GGA-PBEsol gives a (11-20)-oriented slab of YNaF4 (slab thickness ca. 8 Å, Miller indices {110} in the underlying cubic lattice, Sc substitution at the outermost Y positions) an electron affinity of 1.62 eV.

GLLB-SC gives InGaSe2 (space group Cm) an electron effective mass of 0.12 mₑ.

SCAN predicts that W3Ge2Si4(010) surface (space group C2/m, monoclinic) (film thickness 9.1 Å) (remark: doubtful: it includes the strain energy of another functional's geometry) has a γ_surf of 2.31 J/m².

GGA-PBE gives the (11-20) surface of ZnSnPAs (space group R3m) (8.3 Å film) a mean nearest-neighbour distance of 2.468 Å, an extent of the slab's atomic coordinates along the surface normal of 7.022 Å and a shortest interatomic distance of 2.416 Å.

r²SCAN predicts that 2H-SiGe has an E_f of 0.03 eV/atom.

DFT-LDA gives Al(Zn) in defect chalcopyrite Ga2ZnS4 (1/5 substitution) (remark: doubtful: it includes the strain energy of another functional's geometry) a substitution energy E_sub of 0.83 eV.

GGA-PBEsol gives Mo2GeSi3 (space group Amm2) an E_f of -0.49 eV/atom.

HSE06@PBE predicts that a two-dimensional structure of ZrHfS4 (space group C2/m, monoclinic) (2-layer-thick film) has an electron affinity of 4.91 eV.

revPBE gives PdHfSi(010) surface (space group Pnma, orthorhombic) (film thickness 7.7 Å) (remark: doubtful: it includes the strain energy of another functional's geometry) a γ_surf of 2.11 J/m².

AM05 predicts that 4H-SiC(10-10) surface (5.4-Å-thick slab passivated with hydrogen) has an electron affinity of 1.92 eV.

r²SCAN predicts that AlInO3 (space group R32, rhombohedral) has an average volume per atom of 10.5 Å³/atom.

GGA-PBE gives Te(Br) in antiperovskite Na3OBr (1/8 substitution) a substitution energy E_sub of 2.35 eV.

GGA-PBEsol predicts that Zn3F2Br4 (space group I4/mmm) has an electron effective mass of 0.25 mₑ.

PBE+D3(BJ) gives a two-dimensional structure of CaH4CdO4 (space group P2/m, monoclinic) (1L) an ionization energy of 4.56 eV.

DFT-LDA gives GaInCdSe4 (space group P222, orthorhombic) a direction-averaged hole mass mh (harmonic mean) of 0.234 mₑ.

GFN1-xTB (tight binding) gives V(Ge)× in Si4Ge3C (space group P-43m, cubic) (32 atoms/cell) a DOS within ~0.4 eV of EF of 0.301 states/eV per atom.

WC predicts that rock-salt TiC(001) surface (film thickness 10.7 Å) has a work function φ of 4.65 eV. When it is measured, the work function is 3.8 eV ((001) face, experiment quoted from Oshima et al.).

MACE-MPA-0 (machine-learned potential) gives Sn8Se7S (space group Cm, monoclinic) (remark: doubtful: it includes the strain energy of another functional's geometry) an E_f of -0.44 eV/atom.

SevenNet-0 (machine-learned potential) gives alpha-CsCl (space group Pm-3m, cubic) an average volume per atom of 37.3 Å³/atom. Measurements on it find a volume of 35.04 Å³/atom (diffraction).

GGA-PBE predicts that WC (space group P63mc, hexagonal) has a lattice parameter a of 3.124 Å, a length of lattice vector c of 5.998 Å, a crystal density of 12.83 g/cc, a mean nearest-neighbour distance of 1.985 Å and a shortest interatomic distance of 1.985 Å. Experimentally, WC (P-6m2) has a density of 15.77 g/cm³ (X-ray).

r²SCAN predicts that PdKCsBr4 (space group Pmmm, orthorhombic) has a static dielectric constant of 5.0.

GGA-PBE gives Al(Si) (next to 2 Co and 2 Ni) in Ni2Co3Si10 (space group C2/m, monoclinic) (Al doping level: 3.33%) a DOS within ~0.4 eV of EF of 0.239 states/eV per atom.

WC predicts that Al(Si) in CoMoSi (space group F-43m, cubic) (Al doping level: 12.5%) has a net magnetic moment of the simulation cell (spin only) of 4.011 μB and a maximum spin magnetic moment on a single atom of 0.411 μB.

PBE+D3(BJ) predicts that Pt3Ti2Se10 (space group P-3m1, trigonal) has a DOS within ~0.4 eV of EF of 0.304 states/eV per atom.

GGA-PBEsol predicts that N substituting for O (site 4 of 4) in YScSi2O7 (space group C2) (7.14% N) has a net magnetic moment of the simulation cell (spin only) of 1 μB.

PBE+D3(BJ) predicts that a two-dimensional structure of WPBr (space group R3m, rhombohedral) (5-layer-thick film) has a mean nearest-neighbour distance of 2.498 Å, a geometric thickness (center to center of the outermost atoms) of 28.10 Å and a mean layer spacing of 6.162 Å.

PBE+D3(BJ) gives Sn3GeS8 (space group I-42m, tetragonal) an average volume per atom of 24.6 Å³/atom.

GGA-PBE gives P(O) in alpha-FeNaO2 (1/14 substitution) (remark: not the ground state; doubtful) a DOS within ~0.4 eV of EF of 0.405 states/eV per atom, a spin polarization P close to the Fermi level of -43.01 % and a net magnetic moment of the simulation cell (spin only) of 29.99 μB.

RPBE gives the (11-20) surface of CuPt-ordered InGaAs2 (space group R3m) (4.2 Å film) an electron affinity of 3.19 eV.

GGA-PBEsol gives Fe(Co) in half-Heusler BiCoZr (Fe doping level: 25%) a net magnetic moment of the simulation cell (spin only) of 1 μB and a maximum spin magnetic moment on a single atom of 1.166 μB.

PET-MAD-S 1.6 (machine-learned potential) predicts that BiSnSbTe4 (space group R3m, rhombohedral) (remark: doubtful: it includes the strain energy of another functional's geometry) has an E_f of -0.23 eV/atom.

GGA-PBE predicts that Zn(Co) in PtCo3Si4 (space group R3, rhombohedral) (1/12 substitution) (remark: doubtful: it includes the strain energy of another functional's geometry) has a substitution energy E_sub of 2.39 eV.